rVV10 run on TiSiC2 [Pm], Pm order with 67% unlike pairs (remark: doubtful: it includes the strain energy of another functional's geometry) finished: energy relative to the R3m order = 46.17 meV/atom
PBEsol run on Ga4AsSb2P [Pm], on the lattice of In4AsSb2P (remark: doubtful) finished: density of states within about 0.2 eV of the Fermi level = 0.079 states/eV per atom
PBEsol run on GaAlSb2 [P-4m2] finished: density = 4.876 g/cm³, mean distance to the nearest neighbour = 2.658 Å, lattice constant a = 4.349 Å, lattice constant c = 12.25 Å, mean distance from the Sb site to its 4 nearest neighbours = 2.660 Å
GFN1-xTB (tight binding) run on GeSi3 [R3m], +1.2% biaxial strain in the (0001) plane (remark: without LO-TO splitting) finished: highest zone-center phonon = 423 cm⁻¹; vs experiment: Si0.75Ge0.25 (diamond-type random alloy, Fd-3m): highest zone-centre phonon = 502 cm⁻¹ (film, 300 K, Raman scattering)
SevenNet-0 (machine-learned potential) run on PtPd4NiSi3 [Pm] (remark: doubtful: it relaxed to a cell whose proportions differ from the given one's by over 8%) finished: shear modulus (Hill average) = 19.54 GPa, Young's modulus (Hill average) = 56.46 GPa
PBE run on InLiO [No. 12] finished: density of states within about 0.4 eV of the Fermi level = 0.173 states/eV per atom
PBE run on Mn₃Fe₃Zr₂N₂ [No. 115] (remark: doubtful) finished: formation energy = -0.29 eV per atom
PBE run on ordered Hf₀.₅Ti₀.₅Si [No. 31], (001)-plane biaxial strain: -2.25% finished: density of states within about 0.2 eV of the Fermi level = 0.290 states/eV per atom, energy relative to the unstrained cell = 17.23 meV/atom, mean in-plane stress, positive in tension = -7.810 GPa